First-principles data

formula  space group  system  functional  remark  mean atomic volume [Å3/atom]  expt.
monoclinic TeBr3  Cm, No. 8  -  optB88-vdW  -  34.5  -
trigonal PtZrHfSe6  P3m1, No. 156  -  LDA  -  22.1  -
LaCuSe2  Pmma  -  PBEsol  -  26.3  LaCuSe2 (P21/c): volume = 23.06 Å³/atom (diffraction)
tetragonal InNiPtSc  I-4m2, No. 119  -  r²SCAN  -  16.4  -
monoclinic Mo2SeTe3  Pm, No. 6  uniaxial strain ∥ [100]: +3%  r2SCAN+rVV10  -  25.3  -
cubic TlPtTiLi  F-43m, No. 216  -  LDA  -  15.5  -
tetragonal Au3RhV4  I4/mmm, No. 139  -  SevenNet-0 (machine-learned potential)  -  15.2  -
cubic AlNiCoNb  F-43m, No. 216  -  r²SCAN  -  13.2  -
WPt2Ni2  C2/m  -  r²SCAN  -  13.4  -
trigonal ZnMg3O4  P3m1, No. 156  uniaxial strain ∥ [0001]: -1%  rigid-ion Morse (force field)  -  11.9  -
Fe5Ni  P4/mmm  -1.5% uniaxial strain along [001]  r²SCAN  not the ground state  11.7  -
rhombohedral Na2KSb  R3m, No. 160  -  r²SCAN  -  37.1  -